Calculated properties

When CdZnSSe [Pmm2, No. 25] is calculated with HSE, the calculated minimum direct band gap is 2.101 eV. Experimentally, Cd0.5Zn0.5S0.5Se0.5 (wurtzite, P63mc) has a band gap of 2.43 eV (film, 300 K, optical transmission).
When RbBi2 [Fd-3m] is calculated with PET-OMAD-S (machine-learned potential), the shear modulus (VRH average) is 12.35 GPa, the modulus of elasticity (Hill average) is 32.63 GPa, the elastic stiffness coefficient c11 is 45.85 GPa, the elastic stiffness coefficient c12 is 22.59 GPa, the elastic stiffness coefficient c44 is 12.86 GPa and the Voigt-Reuss-Hill Poisson ratio ν_VRH is 0.321.
When a 2D sheet of NbTiS4 (at the lattice parameters of NbWS4) is calculated with RPBE, the maximum local spin moment is 0.302 μB.
When Zr3HfO8 [Pmmm, No. 47] is calculated with LDA (remark: doubtful: it includes the strain energy of another functional's geometry), the ΔH_f is -3.91 eV per atom.
When NaYZr2O6 [Amm2, No. 38] (input geometry with Cm symmetry) is calculated with GGA-PBE, the cell volume per atom is 14.3 Å3/atom.
When SnSi2Ge3 [P3m1, No. 156] is calculated with GGA-PBEsol, the cell volume per atom is 23.6 Å3/atom.
When aluminum orthotantalate [Cmc21, No. 36] (+0.75% isotropic strain within the (001) plane) is calculated with GGA-PBEsol, the calculated energy gap is 3.16 eV.
When Cd5SeTe4 [R3m, No. 160] is calculated with MACE-MPA-0 (machine-learned potential), the shear modulus (VRH average) is 11.97 GPa, the modulus of elasticity (Hill average) is 32.14 GPa, the elastic stiffness coefficient c11 is 54.16 GPa, the elastic stiffness coefficient c12 is 25.77 GPa, the elastic stiffness coefficient c13 is 21.83 GPa and the elastic stiffness coefficient c33 is 59.54 GPa.